| Compound | Symmetry | Case | Theory | Remark | top zone-centre optical mode [1/cm] | experiment |
|---|---|---|---|---|---|---|
| Al1 In5 Sb6 | P3m1, trigonal | - | r2SCAN | without LO-TO splitting | 309 | - |
| B1 Cl1 | P42/nmc, tetragonal | at 0.5 gigapascals | HSE06+D3 | without LO-TO splitting | 1395 | B1 Cl1 (P42/nmc) at ambient pressure: highest zone-centre phonon 1302 cm⁻¹ (Raman and infrared spectroscopy) |
| δ-AuSn | P63/mmc, hexagonal | +1.2% (0001) biaxial strain | vdW-DF | without LO-TO splitting | 142 | - |
| AlSiTe | R-3m | +1.5% shear strain between [1-100] and [0001] | rev-vdW-DF2 | without LO-TO splitting | 472 | - |